First-principles data

| formula | symmetry | case | functional | remark | result | experimental value |
|---|---|---|---|---|---|---|
| Ni6Co2FeMn | Pm, monoclinic | - | LDA | - | net moment 1.1 μB/atom | - |
| AlGaZn2Ca | Imm2, orthorhombic | - | HSE12+SOC | - | calculated band gap 0.0 eV | - |
| Ni5Mo | P-62m, hexagonal | - | PBEsol | - | elastic constant C33 426.4 GPa; elastic constant C44 65.18 GPa; Poisson's ratio (Hill average) 0.344; longitudinal speed of sound in a polycrystal 6.144 km/s; transverse speed of sound in a polycrystal 2.997 km/s; elastic Debye temperature 449.6 K | - |
| 2H-BaNiO3 | P63/mmc | +1.5% biaxial strain in the (10-10) plane | HSE12s | - | calculated smallest direct gap 3.468 eV | - |
| AlGa3N2P2 | Cm, monoclinic | - | PET-OMAD-S (machine-learned potential) | - | energy of formation -0.4 eV/atom | - |
| Al4Hf2La | I4/mmm, tetragonal | - | MACE-MPA-0 (machine-learned potential) | without LO-TO splitting | top optical phonon 281 cm-1 | - |
| Zr6AlO | R-3 | - | HSE06 | - | volume 20 Å³/atom | - |
| ZnMg3Hg2S6 | Cm, monoclinic | - | r2SCAN | - | energy of formation -1.1 eV/atom | - |
| Nb3TaCN3 | P3m1, trigonal | - | LDA | - | density of states within about 0.2 eV of the Fermi level 0.356 states/eV per atom | - |
| WTa5 | Cmmm, orthorhombic | - | PET-OMat-S (machine-learned potential) | - | lowest optical phonon at the zone centre (negative if imaginary) 80.80 cm⁻¹ | - |
| AlCuPtRu | F-43m, cubic | - | LDA | - | density of states within about 0.2 eV of the Fermi level 0.929 states/eV per atom; mean Fermi velocity 3.340 10⁵ m/s | - |
| YAg | Cmcm | - | r2SCAN | - | volume 25 Å³/atom | YAg (Pm-3m): volume 23.52 Å³/atom (diffraction) |